{"formula": "orthorhombic AgCNS", "sg": "Pnnm, orthorhombic", "case": "biaxial ε_∥ = +3%, (001) plane", "xc": "r²SCAN", "hole effective mass m_h* harmonically averaged over directions [m₀]": 0.943, "ΔE vs. the undeformed cell [meV/atom]": 3.148, "mean in-plane stress (negative in compression) [GPa]": 0.920}
{"formula": "monoclinic TiMo4", "sg": "C2/m, monoclinic", "xc": "r²SCAN", "lattice parameter a [Å]": 12.89, "length of lattice vector b [Å]": 4.427, "lattice parameter c [Å]": 2.776, "crystallographic density D_x [g/cm^3]": 9.143, "nearest-neighbor distance averaged over all atoms [Å]": 2.694, "lattice parameter β (conventional cell) [deg]": 98.02}
{"formula": "triclinic InSeO3F", "sg": "P-1, triclinic", "xc": "SevenNet-0 (machine-learned potential)", "mean atomic volume [Å³/atom]": 16}
{"formula": "hexagonal TlYbS2", "sg": "P63/mmc, hexagonal", "xc": "HSE", "remark": "doubtful: two programs disagree under PBEsol; 4f levels left out", "computed band gap [eV]": 1.8}
{"formula": "monoclinic Ni4Sn3Bi", "sg": "Cm, monoclinic", "xc": "SevenNet-0 (machine-learned potential)", "B_0 [GPa]": 101}
{"formula": "cubic Ta3Ni", "sg": "Pm-3n, cubic", "xc": "OFR2", "mean atomic volume [Å³/atom]": 16}
{"formula": "rhombohedral Ag3TaSSe3", "sg": "R3m, rhombohedral", "xc": "r²SCAN", "electron band mass [m₀]": 0.53}
{"formula": "triclinic C18H14O2Se2", "sg": "P-1, triclinic", "xc": "SevenNet-l3i5+D3(BJ) (machine-learned potential)", "mean atomic volume [Å³/atom]": 11}
{"formula": "orthorhombic InGe2Te3", "sg": "Immm, orthorhombic", "xc": "r²SCAN", "lattice parameter a [Å]": 4.287, "length of lattice vector b [Å]": 6.011, "lattice parameter c [Å]": 12.99, "crystallographic density D_x [g/cm^3]": 6.379, "nearest-neighbor distance averaged over all atoms [Å]": 2.979, "shortest center-to-vertex distance in the Ge coordination polyhedron [Å]": 2.966}
{"formula": "rhombohedral Ca3FeRuS8", "sg": "R3m, rhombohedral", "xc": "HSE", "largest atomic spin magnetic moment [μB]": 3.415}
{"formula": "rhombohedral Cd6S5Te", "sg": "R3, rhombohedral", "xc": "evGW0@r²SCAN", "computed band gap [eV]": 2.0}
{"formula": "rhombohedral Ta2GaC", "sg": "R-3m, rhombohedral", "xc": "HSE", "B_0 [GPa]": 190}
{"formula": "orthorhombic CaCuO2", "sg": "Cmmm, orthorhombic", "case": "pressurized to 12 GPa", "xc": "PBEsol+DMFT", "largest persistent d-electron local moment in the paramagnet [μB]": 0.759, "largest instantaneous d-shell magnetic moment [μB]": 0.907}
{"formula": "hexagonal VCoSi", "sg": "P-62m, hexagonal", "xc": "OFR2", "electronic density of states near the Fermi level (within about 0.2 eV) [states/eV per atom]": 0.852, "spin polarisation near the Fermi level [%]": 19.76, "largest atomic spin magnetic moment [μB]": 0.585}
{"formula": "orthorhombic Hf3TiCr2Si4", "sg": "Amm2, orthorhombic", "case": "uniaxially strained by +2% along [100], zero transverse strain", "xc": "r²SCAN", "electronic density of states near the Fermi level (within about 0.2 eV) [states/eV per atom]": 0.494, "ΔE vs. the undeformed cell [meV/atom]": 5.020, "uniaxial tensile stress (negative in compression) [GPa]": 5.102}
{"formula": "hexagonal Na3In3Ga2N6", "sg": "P-6, hexagonal", "xc": "GGA-PBEsol", "mean atomic volume [Å³/atom]": 14}
{"formula": "orthorhombic SrHgF4", "sg": "Cmcm, orthorhombic", "xc": "r²SCAN", "mean atomic volume [Å³/atom]": 18}
{"formula": "tetragonal Ba2GaNbO6", "sg": "P4/mmm, tetragonal", "case": "uniaxial [100] strain of -1.6%", "xc": "GGA-PBEsol", "ΔE vs. the undeformed cell [meV/atom]": 2.790, "uniaxial tensile stress (negative in compression) [GPa]": -4.393}
{"formula": "monoclinic Ru3Ni2Al5", "sg": "P2/m, monoclinic", "case": "biaxial ε_∥ = +1.5%, (001) plane", "xc": "MACE-MPA-0 (machine-learned potential)", "ΔE vs. the undeformed cell [meV/atom]": 5.911, "mean in-plane stress (negative in compression) [GPa]": 4.729}
{"formula": "tetragonal V5MoFe4", "sg": "P4/mmm, tetragonal", "xc": "PET-OMat-S (machine-learned potential)", "remark": "without LO-TO splitting", "highest Γ-point phonon frequency [cm⁻¹]": 323}
{"formula": "Tl2SbBi", "sg": "F-43m", "xc": "SCAN+rVV10", "remark": "doubtful: it includes the strain energy of another functional's geometry", "total-energy difference E − E(ordered P-4m2) [meV/atom]": 0.952}
{"formula": "Fe6Pt5Ni", "sg": "Immm", "case": "+2% biaxial strain in the (100) plane", "xc": "BEEF-vdW", "electronic density of states near the Fermi level (within about 0.4 eV) [states/eV per atom]": 0.727, "spin polarisation near the Fermi level [%]": -40.54, "largest atomic spin magnetic moment [μB]": 2.859}
{"formula": "hexagonal CaIn2", "sg": "P63/mmc, hexagonal", "case": "biaxial ε_∥ = +3%, (11-20) plane", "xc": "GGA-PBEsol", "mean atomic volume [Å³/atom]": 27}
{"formula": "Bi2Te3", "sg": "Fdd2", "case": "-1% biaxial strain in the (100) plane", "xc": "HSE", "computed direct gap E_g,dir [eV]": 0.695, "experiment": "unstrained Bi2Te3 (R-3m): smallest direct gap 0.18 eV"}
{"formula": "monoclinic C10H6In2F4N4", "sg": "C2/m, monoclinic", "xc": "r²SCAN+D3(BJ)", "remark": "doubtful", "hole effective mass m_h* harmonically averaged over directions [m₀]": 2.454}
{"formula": "trigonal CsMnFeCl6", "sg": "P-31c, trigonal", "xc": "HSE", "remark": "not the ground state; doubtful: it includes the strain energy of another functional's geometry", "total-energy difference E − E(ordered P312) [meV/atom]": -0.081}
{"formula": "rhombohedral CdSe", "sg": "R-3m, rhombohedral", "case": "in the unit cell of CdTe", "xc": "GLLB-SC", "computed band gap [eV]": 1.6, "experiment": "unstrained CdSe (α, P63mc): band gap 1.74 eV (298 K)"}
{"formula": "monoclinic TlCuTiS3", "sg": "P21/m, monoclinic", "xc": "GGA-PBEsol", "computed direct gap E_g,dir [eV]": 0.240}
{"formula": "orthorhombic Se", "sg": "C2221, orthorhombic", "case": "uniaxial [010] strain of -1%", "xc": "r²SCAN+D3(BJ)", "remark": "doubtful: it relaxed to a cell whose proportions differ from the given one's by over 8%", "electron band mass [m₀]": 0.63}
{"formula": "rhombohedral TiIrO3", "sg": "R3c, rhombohedral", "xc": "LAK", "net magnetization [μB per atom]": 0.2}
{"formula": "Ag2SnS2Te", "sg": "Imm2", "xc": "HSE", "mean atomic volume [Å³/atom]": 28}
{"formula": "SiSe2", "sg": "P-3m1", "case": "+0.75% biaxial strain in the (0001) plane", "xc": "MACE-MPA-0+D3(BJ) (machine-learned potential)", "mean atomic volume [Å³/atom]": 21, "experiment": "unstrained SiSe2 (Ibam): volume 28.25 Å³/atom (diffraction)"}